CaCu5-type YCo5, -2.25% uniaxial strain along [0001], other dimensions held | PBEsol | density of states within about 0.2 eV of the Fermi level 1.601 states/eV per atom | spin polarisation near the Fermi level -71.90 % | largest spin moment on one atom 1.445 μB | uniaxial stress, positive in tension -7.542 GPa [experiment: unstrained YCo5 (P6/mmm): ordered moment 1.72 μB (for Co, polarized neutron diffraction)]
ordered Sr0.5Ca0.5PbS3 [I-42m, #121] | PBEsol (remark: doubtful) | density of states within about 0.2 eV of the Fermi level 0.077 states/eV per atom
LiIrZn2 [Fm-3m] | PBE | density of states within about 0.2 eV of the Fermi level 0.286 states/eV per atom | mean Fermi velocity 8.798 10⁵ m/s
ordered HgTe0.5S0.5 [Ima2, #46] | TPSS | density of states within about 0.2 eV of the Fermi level 0.363 states/eV per atom
Ni6InAs [P4/mmm, #123], -0.5% biaxial strain in the (001) plane | PBE (remark: doubtful) | density of states within about 0.2 eV of the Fermi level 0.628 states/eV per atom
hexagonal Pd2Ge [P-62m] | PBE | density of states within about 0.2 eV of the Fermi level 0.233 states/eV per atom
SbTe4 [P4/mcc, #124] | optB88-vdW (remark: doubtful) | density of states within about 0.2 eV of the Fermi level 0.475 states/eV per atom
WMoCo6 [P-6m2], at 10 GPa | PBEsol | density of states within about 0.2 eV of the Fermi level 0.848 states/eV per atom | spin polarisation near the Fermi level -1.07 % | largest spin moment on one atom 0.261 μB
La2AlRuO6 [P4/mmm, #123], at 6 GPa | WC | density of states within about 0.2 eV of the Fermi level 0.336 states/eV per atom
Sn3Ge2Pb [P3m1, #156] | PBE | density of states within about 0.2 eV of the Fermi level 0.200 states/eV per atom
Ca2FeMoBi4 [P-4m2, #115] | PBE | density of states within about 0.2 eV of the Fermi level 0.630 states/eV per atom | spin polarisation near the Fermi level -17.37 % | largest spin moment on one atom 2.489 μB
CoSe [P63/mmc], at 3 GPa | PBEsol | density of states within about 0.2 eV of the Fermi level 0.901 states/eV per atom | mean Fermi velocity 3.604 10⁵ m/s
WMoN2F2 [P-6m2] | PBE+D3(BJ) | density of states within about 0.2 eV of the Fermi level 1.248 states/eV per atom
Ag3Zn [R-3m, #166] | MS2 | density of states within about 0.2 eV of the Fermi level 0.247 states/eV per atom | mean Fermi velocity 12.09 10⁵ m/s
Ni2AlSb [P4mm], -1.5% biaxial strain in the (100) plane | PBEsol | density of states within about 0.2 eV of the Fermi level 0.420 states/eV per atom | mean Fermi velocity 4.749 10⁵ m/s
TiMg [Pm-3m, #221] | PBE | density of states within about 0.2 eV of the Fermi level 0.876 states/eV per atom | mean Fermi velocity 2.018 10⁵ m/s | shear modulus (Hill average) 33.11 GPa | Young's modulus (Hill average) 86.08 GPa | elastic constant C11 82.76 GPa | elastic constant C12 66.26 GPa